MACE-MPA-0 (machine-learned potential) predicts that intermetallic La4Mg3Ga (space group R-3m) has an atomic volume of 29.8 A^3/atom.
In experiments on unstrained WAlO4 (C2/m), the volume is 9.78 Å³/atom (diffraction). HISS predicts that the tungsten aluminum oxide WAlO4 (space group Cmmm) (-4.5% uniaxial strain along [001]) has an atomic volume of 9.5 A^3/atom.
PET-MAD-S 1.6 (machine-learned potential) predicts that the hafnium vanadium carbide HfV2C2 (space group Immm) has an atomic volume of 12.1 A^3/atom.
LDA gives the strontium copper silicide SrCuSi (space group P6_3/mmc) an atomic volume of 21.3 A^3/atom.